Calculated properties

- Heusler TiCo2Al: r²SCAN density 6.563 g/cm³, mean distance to the nearest neighbour 2.511 Å, lattice constant a 5.799 Å, mean distance from the Co site to its 8 nearest neighbours 2.511 Å [measured: a = 5.847 Å]
- Cu-Cd compound Cu7Cd [Fm-3m], uniaxial strain ε = -0.75% along [001]: r²SCAN density of states within about 0.2 eV of the Fermi level 0.299 states/eV per atom, energy relative to the unstrained cell 0.156 meV/atom, uniaxial stress, positive in tension -0.476 GPa